First-principles data

1. ordered In₀.₅Ga₁.₅AsBi (Amm2, orthorhombic): PBEsol volume 28.4 Å³/atom
2. CdCaBaP₂ (Cmc2₁, orthorhombic): r2SCAN lowest optical phonon at the zone centre (negative if imaginary) 63.89 cm⁻¹, mean lattice thermal conductivity at 300 K 2.675 W/(m K), mean lattice thermal conductivity at 300 K with a single isotope of each element 2.697 W/(m K)
3. AlNiCo₂Nb₂ (P2/m, monoclinic): r2SCAN volume 13.2 Å³/atom
4. Ca₂NaSbO (P4/mmm, tetragonal): SOGGA bulk modulus 57 GPa
5. Au₂Ir (I4/mmm, tetragonal): PBEsol net moment 0.07 μB/atom
6. SnIn₂ZnO₆ (R3, rhombohedral), under uniaxial strain of +1.2% in the [0001] direction: PBEsol+D3 energy relative to the unstrained cell 1.280 meV/atom, uniaxial stress, positive in tension 1.851 GPa
7. VZnAgS₄ (I4̄, tetragonal): B3PW91 computed band gap 1.47 eV
8. In₃As₂Sb (Cmc2₁, orthorhombic): PET-OMAD-S (machine-learned potential) lowest optical phonon at the zone centre (negative if imaginary) 29.12 cm⁻¹, mean lattice thermal conductivity at 300 K 7.134 W/(m K), mean lattice thermal conductivity at 300 K with a single isotope of each element 7.144 W/(m K)
9. WVGe₄ (C2/m, monoclinic): N12 volume 14.4 Å³/atom
10. SnTaZrS₆ (P3m1, trigonal): HSE06+D3(BJ) volume 20.3 Å³/atom
11. Bi₂SnZn (I4̄2d, tetragonal), under uniaxial strain of +1.5% in the [001] direction: MS-PBEl density of states within about 0.2 eV of the Fermi level 0.108 states/eV per atom
12. NbBiBa₂O₆ (C2/m, monoclinic): r2SCAN computed smallest direct gap 2.426 eV; vs experiment: NbBiBa2O6 (double perovskite, R-3): smallest direct gap 3.24 eV (film, UV-vis transmission and reflection)
13. ordered Mg₂Si₀.₅Ge₀.₅O₄ (P3m1, trigonal): r2SCAN mean lattice thermal conductivity at 300 K 6.495 W/(m K), lattice thermal conductivity across the c axis at 300 K 4.856 W/(m K), lattice thermal conductivity along the c axis at 300 K 9.771 W/(m K), mean lattice thermal conductivity at 300 K with a single isotope of each element 6.611 W/(m K)
14. Cr₃N (P6₃22, hexagonal), -4.5% biaxial strain in (0001), no Poisson relaxation: r2SCAN density of states within about 0.2 eV of the Fermi level 0.783 states/eV per atom, energy relative to the unstrained cell 97.88 meV/atom, mean in-plane stress, positive in tension -39.09 GPa
15. Zr₃Si₃N₈ (R3̄m, rhombohedral): MACE-MPA-0 (machine-learned potential) volume 11.2 Å³/atom
16. ZnHf₂ (I4/mmm, tetragonal): r2SCAN density of states within about 0.2 eV of the Fermi level 0.653 states/eV per atom, mean Fermi velocity 4.215 10⁵ m/s, Drude plasma energy (mean over directions) 4.316 eV, Drude plasma energy (in the basal plane) 4.738 eV, Drude plasma energy (along c) 3.314 eV, resistivity times mean free path, ρλ (mean over directions) 12.76 10⁻¹⁶ Ω m²